DFT results

Q: What does SevenNet-l3i5 (machine-learned potential) give for tetragonal CrPt₄ (space group I4/m, tetragonal) (remark: not the ground state)?
A: The formation energy from the elements is -0.19 eV per atom.

Q: What does DFT (PBEsol) give for monoclinic Ag₂CuAl (space group P2/m, monoclinic)?
A: The formation energy from the elements is -0.04 eV per atom.

Experiment gives TiTe2 (P-3m1) a formation enthalpy of -50.9 kcal/mol.
Q: What does r2SCAN+rVV10 give for tetragonal TiTe₂ (titanium(IV) telluride) (space group I4/mmm, tetragonal)?
A: The formation energy from the elements is -0.34 eV per atom.

Measurements on AuCu (P4/mmm) find a formation enthalpy of -17.99 kJ/mol (320 K, liquid tin solution calorimetry).
Task: estimate the DFT-LDA result for AuCu (space group R-3m) (remark: doubtful: it includes the strain energy of another functional's geometry).
Answer: formation energy from the elements 0.04 eV per atom

Q: What does MACE-MPA-0 (machine-learned potential) give for SrTa2S6 (space group P-31m)?
A: The formation energy from the elements is -1.15 eV per atom.

Task: estimate the r2SCAN+SOC result for hexagonal YCu₂Al₃ (space group P6/mmm, hexagonal).
Answer: formation energy from the elements -0.49 eV per atom

Task: estimate the vdW-DF-cx result for tetragonal Hf₂NbIn (space group P4/mmm, tetragonal).
Answer: formation energy from the elements -0.16 eV per atom

When Cu3Si (phase not stated) is measured, the formation enthalpy is -13.6 kJ/mol.
Q: What does hybrid DFT (HSE06) give for orthorhombic Cu₃Si (tricopper silicide) (space group Cmmm, orthorhombic) (remark: doubtful: it includes the strain energy of another functional's geometry)?
A: The formation energy from the elements is 0.03 eV per atom.

Task: estimate the hybrid DFT (HSE06) result for tetragonal Sc₂GeSi₂ (space group P4/mbm, tetragonal) (remark: doubtful: it includes the strain energy of another functional's geometry).
Answer: formation energy from the elements -0.61 eV per atom

Q: What does r2SCAN+rVV10 give for monoclinic Sr₆S₅Te (space group C2/m, monoclinic)?
A: The formation energy from the elements is -2.43 eV per atom.

Task: estimate the MS-PBEl result for monoclinic BaSrZnO₂Br₂ (space group Cm, monoclinic).
Answer: formation energy from the elements -2.16 eV per atom

Q: What does DFT (PBEsol) give for orthorhombic Ta₂W₃C₅ (space group Amm2, orthorhombic)?
A: The formation energy from the elements is -0.24 eV per atom.

Task: estimate the mBEEF result for VNi3Se4 (space group P-43m).
Answer: formation energy from the elements -0.43 eV per atom

Q: What does vdW-DF-cx give for trigonal Cd₅SnS₅Te (space group P3m1, trigonal) (remark: doubtful: it includes the strain energy of another functional's geometry)?
A: The formation energy from the elements is -0.50 eV per atom.

Task: estimate the GAM result for orthorhombic Ta₃Ga₃B (space group Imm2, orthorhombic).
Answer: formation energy from the elements -0.16 eV per atom

Q: What does PBEsol+SOC give for monoclinic CdAt₃ (space group C2, monoclinic) (remark: doubtful: it includes the strain energy of another functional's geometry)?
A: The formation energy from the elements is -0.20 eV per atom.

Measurements on CsN3 (I4/mcm) find a formation enthalpy of -2.4 kcal/mol (298 K).
Q: What does WC give for rhombohedral CsN₃ (caesium azide) (space group R3̄m, rhombohedral)?
A: The formation energy from the elements is -0.37 eV per atom.

Task: estimate the hybrid DFT (HSE06) result for tetragonal MgLaY (space group I4mm, tetragonal).
Answer: formation energy from the elements -0.08 eV per atom

Task: estimate the TM result for stannite-type CZGeSe (remark: doubtful: it includes the strain energy of another functional's geometry).
Answer: formation energy from the elements -0.26 eV per atom

Q: What does DFT (r2SCAN) give for tetragonal ZrAgCu (space group I4mm, tetragonal)?
A: The formation energy from the elements is -0.05 eV per atom.

Task: estimate the r2SCAN+SOC result for monoclinic Ta₃Mo₂WB₆ (space group C2, monoclinic).
Answer: formation energy from the elements -0.69 eV per atom

Q: What does SCAN give for Al2In3Ga3N8 (space group P3m1) (remark: doubtful: it includes the strain energy of another functional's geometry)?
A: The formation energy from the elements is -0.56 eV per atom.

Task: estimate the r2SCAN+D3(BJ)-ATM result for Mg3Ga2O6 (space group R3m) (remark: doubtful: it includes the strain energy of another functional's geometry).
Answer: formation energy from the elements -2.51 eV per atom

Task: estimate the DFT (r2SCAN) result for hexagonal Zr₃PtCu₂Al₃ (space group P6̄2m, hexagonal).
Answer: formation energy from the elements -0.72 eV per atom

Task: estimate the DFT (r2SCAN) result for cubic Li₃TaS₄ (space group P4̄3m, cubic).
Answer: formation energy from the elements -1.36 eV per atom

Q: What does hybrid DFT (HSE06) give for orthorhombic CaPd₂Al (space group Pmmn, orthorhombic) (remark: doubtful: it includes the strain energy of another functional's geometry)?
A: The formation energy from the elements is -0.90 eV per atom.

Q: What does hybrid DFT (HSE06) give for monoclinic AlIn₃PAs₃ (space group Cm, monoclinic)?
A: The formation energy from the elements is -0.11 eV per atom.

Task: estimate the r2SCAN+SOC result for Mg2Cu3PtZn6 (space group Imm2).
Answer: formation energy from the elements -0.22 eV per atom

Task: estimate the hybrid DFT (HSE06) result for tetragonal Zr₂ZnAl (space group P4/mmm, tetragonal) (remark: doubtful: it includes the strain energy of another functional's geometry).
Answer: formation energy from the elements -0.37 eV per atom

Task: estimate the SevenNet-0 (machine-learned potential) result for cubic VCu₃ (space group Pm3̄m, cubic).
Answer: formation energy from the elements 0.06 eV per atom

Task: estimate the optB86b-vdW result for tetragonal Ta₂WC₂Si (space group I4mm, tetragonal) (remark: doubtful: it includes the strain energy of another functional's geometry).
Answer: formation energy from the elements -0.17 eV per atom

Q: What does DFT-LDA give for monoclinic GaAl₃As₂BiSb (space group Cm, monoclinic) (remark: doubtful: it includes the strain energy of another functional's geometry)?
A: The formation energy from the elements is -0.19 eV per atom.